First-principles data

Calculations on VRh₂Ag in Ama2, no. 40 with r²SCAN yield an atomic volume of 14.3 Å^3/atom.

With SevenNet-0 (machine-learned potential), we obtain for luzonite-type In₀.₂₅Ga₀.₇₅N (uniaxially strained by +1% along [110]) an atomic volume of 12.8 Å^3/atom.

Calculations on Zr₆PtBi₂ in P-62m, no. 189 with OFR2 yield an atomic volume of 22.3 Å^3/atom.

Calculations on PtSiGe in Pmn2₁, no. 31 with r²SCAN yield an atomic volume of 16.8 Å^3/atom.

Calculations on Ba₂SrCaS₄ in P2/m, no. 10 with r2SCAN+SOC yield an atomic volume of 29.1 Å^3/atom.

Calculations on BeZnSe₂ in P-4m2, no. 115 (uniaxially strained by -2% along [001]) with r²SCAN yield an atomic volume of 19.8 Å^3/atom.

Calculations on 10H-SiC in P3m1, no. 156 with PBEsol yield an atomic volume of 10.3 Å^3/atom. As measured, it has a volume of 10.34 Å³/atom (diffraction).

With r2SCAN+SOC, we obtain for TiNb₂ in Cmcm, no. 63 an atomic volume of 17.7 Å^3/atom.

With PBEsol, we obtain for TiRuPtCu in Pmmm, no. 47 an atomic volume of 13.6 Å^3/atom.

With optPBE-vdW, we obtain for GaSbSSe2 in P3m1 an atomic volume of 24.9 Å^3/atom.

With MACE-MPA-0 (machine-learned potential), we obtain for Sr₂OsRuFe₂Si₄ in C222, no. 21 (remark: not the ground state) an atomic volume of 18.0 Å^3/atom.

With HSE06, we obtain for La₂BiSb in P4/mmm, no. 123 an atomic volume of 35.6 Å^3/atom.

Calculations on SrNiSi in P4/nmm with MACE-MPA-0 (machine-learned potential) yield an atomic volume of 22.8 Å^3/atom.

With HISS, we obtain for Ca₃SnSe₄ in P4/mmm, no. 123 (under 1 GPa pressure) an atomic volume of 26.1 Å^3/atom.

Calculations on Cu₂HgPbS₄ in I-42m, no. 121 (under 4 GPa pressure) with PBEsol yield an atomic volume of 20.5 Å^3/atom.

With r²SCAN, we obtain for K₂MgGeTe₄ in I-42m, no. 121 an atomic volume of 33.6 Å^3/atom.

With LDA, we obtain for AgCdGaSe₃ in Cm, no. 8 an atomic volume of 25.1 Å^3/atom.

Calculations on Zr₅Si in R32, no. 155 with vdW-DF2 yield an atomic volume of 22.8 Å^3/atom.

With PBEsol, we obtain for AgAsO₃ in R-3, no. 148 an atomic volume of 11.9 Å^3/atom. In the lab, AgAsO3 (Pca21) shows a volume of 13.57 Å³/atom (diffraction).

Calculations on CsI₂ in C2/m, no. 12 with r²SCAN yield an atomic volume of 55.8 Å^3/atom.

Calculations on In₂GaAlN₄ in P3m1, no. 156 with GFN1-xTB (tight binding) yield an atomic volume of 14.9 Å^3/atom.

With PET-OMAD-S (machine-learned potential), we obtain for TaSi₅C₆ in P3m1, no. 156 an atomic volume of 11.0 Å^3/atom.

Calculations on Mg3HgTe4 in P-43m with r²SCAN yield an atomic volume of 34.1 Å^3/atom.

With PET-OMat-S+D3(BJ) (machine-learned potential), we obtain for Se in C2/m, no. 12 (under 2 GPa pressure) an atomic volume of 24.4 Å^3/atom. As measured, Se (P21/c) at ambient pressure has a volume of 30.13 Å³/atom (diffraction).

With HSE06, we obtain for Nb3C2As in P63/mmc an atomic volume of 13.0 Å^3/atom.

With r2SCAN+D3(BJ), we obtain for Bi₂S₂Te in I4/mmm, no. 139 an atomic volume of 27.3 Å^3/atom.

Calculations on MgCuSe₂ in Cm, no. 8 with HSE06 yield an atomic volume of 23.3 Å^3/atom.

Calculations on MgTi₅ in P-6m2, no. 187 (under 10 GPa pressure) with MS-PBEl yield an atomic volume of 16.6 Å^3/atom.

With PBEsol, we obtain for WNi₃Zn₂ in P4/mmm, no. 123 an atomic volume of 12.0 Å^3/atom.

With r²SCAN, we obtain for HgPbS in Pmn2₁, no. 31 an atomic volume of 30.8 Å^3/atom.

Calculations on V2ZnCu in P4mm with PBEsol yield an atomic volume of 12.9 Å^3/atom.

Calculations on Ca₂Mn₃As₂O₂ in I-4m2, no. 119 with r²SCAN yield an atomic volume of 16.1 Å^3/atom.